rVV10 run on LiGaTe2 (lithium gallium telluride) (#156) (remark: without LO-TO splitting) finished: highest zone-center phonon frequency = 420 cm-1; vs observed: LiGaTe2 (I-42d): highest zone-centre phonon 340 cm⁻¹ (Raman and infrared spectra)
GGA-PBEsol run on ScPd4CuGa2 (P4/mmm) (remark: without LO-TO splitting) finished: highest zone-center phonon frequency = 271 cm-1
DFT-LDA run on Hg3MgSe2Te2 (#35) (remark: without LO-TO splitting) finished: highest zone-center phonon frequency = 319 cm-1
HSE run on AuLaN (#129) (remark: without LO-TO splitting) finished: highest zone-center phonon frequency = 450 cm-1
r²SCAN run on InCu4Sc (#216), uniaxial [001] strain of +1.6% (remark: without LO-TO splitting) finished: highest zone-center phonon frequency = 301 cm-1
r²SCAN run on BiTeF (#186) (remark: without LO-TO splitting) finished: highest zone-center phonon frequency = 213 cm-1
r²SCAN run on CdSnS2 (C2/m), -1.2% biaxial strain in the (001) plane (remark: without LO-TO splitting) finished: highest zone-center phonon frequency = 250 cm-1
SevenNet-0+D3(BJ) (machine-learned potential) run on Hg7Se6Te (#160), P = 1.5 GPa (remark: without LO-TO splitting) finished: highest zone-center phonon frequency = 180 cm-1
HSE run on Ta3HfC4 (Pmmm) (remark: without LO-TO splitting) finished: highest zone-center phonon frequency = 702 cm-1
HSE run on InAgMg2Ba (#107) (remark: without LO-TO splitting) finished: highest zone-center phonon frequency = 204 cm-1
DFT-LDA run on Sn2CaSb (#123), -4.5% (001) biaxial strain (remark: without LO-TO splitting) finished: highest zone-center phonon frequency = 215 cm-1
GGA-PBEsol run on ordered CdS0.4Se0.6 (#160), +1% (0001) biaxial strain (remark: without LO-TO splitting) finished: highest zone-center phonon frequency = 283 cm-1
PET-OMAD-S (machine-learned potential) run on GaCuSc2 (#123) (remark: without LO-TO splitting) finished: highest zone-center phonon frequency = 260 cm-1
GGA-PBEsol run on SnFeF6 (#148) (remark: without LO-TO splitting) finished: highest zone-center phonon frequency = 482 cm-1
r²SCAN run on W3Nb2Zr (#123) (remark: without LO-TO splitting) finished: highest zone-center phonon frequency = 241 cm-1
r²SCAN run on Sc3As2 (R-3m) (remark: without LO-TO splitting) finished: highest zone-center phonon frequency = 258 cm-1